Pd5Ni (P4/mmm, tetragonal), (110) surface, 7.7 Å film; HISS; computed energy band gap 0.00 eV
SnZrO3 (R-3), sheet, 1 layer; GW (G0W0@r2SCAN); computed energy band gap 5.63 eV
Pt3Cu5 (R-3m, rhombohedral), neutral Pt-on-Cu antisite defect (Pt(Cu)) (site 1 of 3), 32-atom cell, Cu-rich; r²SCAN; formation enthalpy 0.44 eV
LiSrP (P63/mmc), neutral P vacancy, 24-atom cell; PBEsol (remark: doubtful: the moment doesn't fit the electron count, so bands are partly filled on this k-mesh); total magnetization of the cell 0.777 μ_B; highest spin magnetic moment among all atomic sites 0.034 μ_B
MgRh2Zn3Si2 (P3m1, trigonal); r²SCAN; length of lattice vector a 4.062 Å; c-axis length 8.352 Å
LiFePb2O6 (R3, rhombohedral); PBEsol; atomic volume 11.4 Å3/atom
LaRhPdP2 (P4/nmm, tetragonal), (100) surface, 6.3 Å film; PBEsol; surface energy σ 1.38 J m⁻²
TaGeSb (P4/nmm), (100) surface, 9.3 Å film; HISS+SOC; workfunction 4.54 eV
SrMg6Au4 (P-6m2, hexagonal), neutral missing Mg atom (v(Mg)) (11-fold site), 33-atom cell; r²SCAN; average nearest-neighbor outward relaxation at the defect site -0.020 Å; largest displacement of a host atom 0.102 Å
PtZn2Al (P63/mmc), neutral Al vacancy, 32-atom cell; r²SCAN; DOS within ~0.4 eV of E_F 0.254 states/eV per atom
LiNbO2 (R3m), Mo substituting for Nb, 1 in 13; SOGGA (remark: doubtful: it includes the strain energy of another functional's geometry); substitution energy 3.05 eV
UCuPO (P4/nmm, tetragonal); rVV10; atomic volume 15.0 Å3/atom [lab value: volume 14.70 Å³/atom (153 K, diffraction)]
Hf2TiSe4Te2 (C2/m, monoclinic), Sb-on-Hf substitution (Sb(Hf)), 1 in 6; r²SCAN; DOS within ~0.4 eV of E_F 0.251 states/eV per atom
Rb2MgFeH6 (P-3m1, trigonal); HSE06; length of lattice vector a 6.015 Å; c-axis length 4.784 Å
MnPdO4 (C2/m, monoclinic), two-dimensional structure, 2 layers; r²SCAN (remark: not the ground state); net spin moment 0.50 μB per atom
SrInGeH (P3m1, trigonal), neutral missing In atom (v(In)), 36-atom cell; r²SCAN; average nearest-neighbor outward relaxation at the defect site 0.240 Å; largest displacement of a host atom 0.240 Å
K4H3F (I4/mmm, tetragonal), neutral missing K atom (v(K)) (next to 2 F and 4 H), 32-atom cell; PBEsol+D3(BJ); total magnetization of the cell 0.998 μ_B; highest spin magnetic moment among all atomic sites 0.072 μ_B
Ga5Al3P5As3 (P1, triclinic), neutral missing Ga atom (v(Ga)) (site 1 of 5), 32-atom cell; HSE06 (remark: doubtful: a missing or small moment may come from starting with too little spin, or none); computed max. energy gap near E_F 0.230 eV; computed electronic gap between occupied and empty levels 0.000 eV; total magnetization of the cell 0.000 μ_B; highest spin magnetic moment among all atomic sites 0.000 μ_B
TiWN2 (P3m1, trigonal), (11-20) surface, 7.6 Å film; r²SCAN; surface energy σ 1.24 J m⁻²
Hf2TaGe6 (C222, orthorhombic), (001) surface, 13.8 Å film; PBEsol; workfunction 3.89 eV
Ag2TlAsS4 (I222, orthorhombic), (100) surface, 10.0 Å film; HSE06; electron affinity (EA) 3.75 eV
MnFeGe (Pmmn); PBEsol; net spin moment 1.58 μB per atom
vanadium digermanide (P6222, hexagonal), (11-20) surface, 8.7 Å film; BEEF-vdW (remark: doubtful: it includes the strain energy of another functional's geometry); surface energy σ 1.26 J m⁻²
Sr2PdAl (R3m, rhombohedral), (11-20) surface, 17.4 Å film; r²SCAN; surface energy σ 0.64 J m⁻²
Zr2N2Te (P-3m1), neutral Te-on-Zr antisite, 30-atom cell; LDA; DOS within ~0.4 eV of E_F 0.131 states/eV per atom
Sr6ZnBi2 (P-62m), (10-10) surface, 22.9 Å film; r²SCAN; surface energy σ 0.41 J m⁻²
Cr4Ru (I4/m, tetragonal), (100) surface, 6.4 Å film; HSE12s; computed energy band gap 0.00 eV
Cu3Zn (I4/mmm, tetragonal), Li-on-Zn substitution (Li(Zn)), 1 in 9; r²SCAN; substitution energy 0.22 eV
Bi2InSbTe6 (Imm2, orthorhombic); HSE06 (remark: doubtful: it includes the strain energy of another functional's geometry); formation enthalpy -0.05 eV atom⁻¹
barium titanium oxide (Amm2, orthorhombic), Er-on-Ti substitution (Er(Ti)), 1 in 8; PBEsol; substitution energy 1.94 eV
Sc4Rh2CoPd (R-3m, rhombohedral), neutral Co-on-Pd antisite defect (Co(Pd)), 32-atom cell; r2SCAN+rVV10 (remark: doubtful: the cells may be in different spin or electronic states, so their differences needn't come from the stated change); DOS within ~0.4 eV of E_F 0.426 states/eV per atom; total magnetization of the cell 3.86 μ_B
NaMgIrH6 (F-43m, cubic), Ca-on-Mg substitution (Ca(Mg)), 1 in 4; r²SCAN; length of lattice vector a 6.904 Å; avg. dopant–NN distance (12 neighbors) 2.516 Å; change in average atomic volume 4.298 %